Simulation summary

Within r²SCAN, the (101) surface of CaIr3Si2 in Imma is found to have a surface energy γ of 1.76 J/m2.
Ag$_2$GaBO$_4$ in No. 82 was studied in r²SCAN, where its ρ equals 6.65 g/cm³, its decomposition energy ΔE$_d$ (compound minus competing phases) equals 77 meV atom⁻¹ and its cohesive energy of the solid equals 4.74 eV per atom.
Within r²SCAN, the (210) B2 ZrZn surface is found to have a work function Φ of 3.91 eV.
Within r²SCAN, Co$_3$Ni in No. 221 is found to have a shear modulus G of 87 GPa and a Young modulus of 230 GPa.
Within r²SCAN, Fe$_5$GeB$_2$ in No. 140 is found to have a ρ of 7.56 g/cm³, a decomposition energy ΔE$_d$ (compound minus competing phases) of 37 meV atom⁻¹, a cohesive energy of the solid of 5.10 eV per atom and a N(E$_F$) of 0.47 per eV per atom.
Within r2SCAN+rVV10, delafossite AgScO$_2$ is found to have a calculated bandgap of 2.51 eV. In the lab, it shows an optical gap of 3.8 eV (powder, diffuse reflectance).
Within r²SCAN, Ta$_2$Fe$_3$Ge in No. 194 is found to have a volume of 13.6 Å³ per atom.
Hf$_2$CSb in No. 194 was studied in HSE06 with spin-orbit coupling, where its HSE06 band gap reduction due to spin-orbit coupling equals 0.00 eV and its HSE06 band gap without SOC equals 0.00 eV.